Pb6SSe5 (space group C2/m, no. 12)
functional: GGA-PBE
volume per atom: 29.5 A^3/atom

WSiC2 (space group P63mc), -1% biaxial strain in the (0001) plane
functional: MACE-MPA-0 (machine-learned potential)
remark: without LO-TO splitting
highest Γ-point phonon frequency: 725 cm-1

YSc5N6 (space group C2/m, no. 12)
functional: GGA-PBE
a-axis lattice constant: 14.14 Å
lattice parameter b: 3.245 Å
cell parameter along the c axis: 6.496 Å
volumetric mass density: 4.552 g/cc
mean nearest-neighbour distance: 2.237 Å
angle β between the conventional lattice vectors a and c: 103.3 °

Te (space group Cmmm)
functional: DFT-LDA
bulk modulus B0: 59 GPa
experiment: Te (P3121): bulk modulus = 23.3 GPa (298 K)

Mg2ZnSi2 (space group P2/c, no. 13)
functional: GGA-PBEsol
E_f: 0.07 eV atom⁻¹

rock-salt TiN (space group Fm-3m), -1% uniaxial strain along [110]
functional: PET-OMAD-S (machine-learned potential)
remark: without LO-TO splitting
highest Γ-point phonon frequency: 542 cm-1

19H-SiC (space group P3m1), +0.5% biaxial strain in the (10-10) plane
functional: GGA-PBE
theoretical bandgap: 1.89 eV
experiment: unstrained SiC (4H, P63mc): band gap = 3.26 eV (indirect)

Al4PNS3 (space group P-6m2)
functional: GGA-PBE
volume per atom: 17.2 A^3/atom

SiSn (space group R3m)
functional: GGA-PBEsol
volume per atom: 26.9 A^3/atom

SmTiO2S (space group P4/mmm, no. 123)
functional: MACE-MPA-0 (machine-learned potential)
shear modulus (VRH average): 51.70 GPa
E_VRH: 138.9 GPa
C11: 283.1 GPa
C12: 158.9 GPa
C13: 74.34 GPa
C33: 199.8 GPa

Lu2VCrO6 (space group P4/mmm)
functional: GGA-PBE
net magnetic moment μ: 0.44 Bohr magnetons per atom

SiGe (space group Cm, no. 8)
functional: GGA-PBE
shortest interatomic distance involving Si: 2.374 Å

HCl (space group I4mm, no. 107), under 4 GPa
functional: r2SCAN+D3(BJ)
remark: doubtful
a-axis lattice constant: 3.499 Å
volumetric change: -22.97 %

Al3As2Sb (space group P3m1, no. 156)
functional: RPBE
polycrystalline transverse sound velocity: 3.117 km s⁻¹
Debye temperature from elastic constants: 345.0 K

Sc3AlN4 (space group Pm, no. 6), [100] axis strained uniaxially by +3%
functional: GGA-PBE
theoretical bandgap: 1.46 eV

Si (space group Pm-3m, no. 221), (111) biaxial strain, ε = -2%
functional: DFT-LDA
theoretical bandgap: 0.00 eV
experiment: unstrained Si (diamond, Fd-3m): band gap = 1.14 eV

ScZnInO4 (space group R3m)
functional: DFT-LDA
theoretical direct band gap: 1.885 eV

Nb2Te3Se, sheet
functional: GGA-PBE
theoretical bandgap: 0.00 eV

PbSnSSe (space group P4/mmm)
functional: GGA-PBEsol
volume per atom: 26.2 A^3/atom

Cu6ZnBi (space group Pmm2, no. 25)
functional: PET-OMat-S (machine-learned potential)
remark: doubtful: it relaxed to a cell whose proportions differ from the given one's by over 8%
volume per atom: 14.4 A^3/atom

CdI2-type FeBr2 (space group P-3m1), -1% uniaxial strain along [11-20]
functional: rev-vdW-DF2
average Poisson strain: 0.250 %

MoW3S6Se2 (space group Cm, no. 8), [001] axis strained uniaxially by -1.6%
functional: GFN1-xTB (tight binding)
remark: doubtful
electron band mass: 0.90 m₀

GaCl2 (space group Pnna, no. 52), (001) biaxial strain, ε = -1.5%
functional: GGA-PBEsol
first-shell Cl bond distance (max.): 2.192 Å
perpendicular strain ε⊥ along the (001) normal: 1.028 %

GeC (space group Pnnm)
functional: HSE06@PBE
theoretical bandgap: 0.79 eV

ZrSnS4 (space group Cmmm, no. 65), keeping the ZrSnSe4 lattice
functional: r²SCAN
mean nearest-neighbour distance: 2.599 Å
⟨d⟩ from the S site to its 3 NNs: 2.682 Å

Sr2ZrTiO6 (space group P4/mmm, no. 123)
functional: GGA-PBEsol
volumetric mass density: 5.255 g/cc
mean nearest-neighbour distance: 2.142 Å
a-axis lattice constant: 5.664 Å
cell parameter along the c axis: 4.041 Å
⟨d⟩ from the Sr site to its 12 NNs: 2.841 Å

InAlAsSb (space group Pmm2, no. 25), keeping the InGaAsSb lattice
functional: PBE+D4
bulk modulus B0: 53 GPa

ThCr2Si2-type BaCo2As2 (space group I4/mmm)
functional: r²SCAN
volumetric mass density: 6.840 g/cc
mean nearest-neighbour distance: 2.529 Å
a-axis lattice constant: 3.979 Å
cell parameter along the c axis: 12.42 Å
⟨d⟩ from the Ba site to its 20 NNs: 3.637 Å
experiment: a = 3.954, c = 12.641 Å (ThCr2Si2-type body-centered tetragonal, 300 K, powder XRD)

HfZrO4 (space group P-4m2), -3% biaxial strain in the (100) plane
functional: GW (G0W0 from PBE)
theoretical direct band gap: 5.771 eV

Hf2Fe4InAs (space group R-3m, no. 166)
functional: MACE-MPA-0 (machine-learned potential)
C44: 45.48 GPa

Sn5S3Se7 (space group P3m1, no. 156)
functional: r2SCAN+D3(BJ)
electron band mass: 0.39 m₀

C15 MgZn2 (space group Fd-3m, no. 227), R32 phase prior to relaxation
functional: GGA-PBEsol
E_f: -0.14 eV atom⁻¹
experiment: MgZn2 (ε): formation enthalpy = -32.7 kJ/mol, or -0.113 eV/atom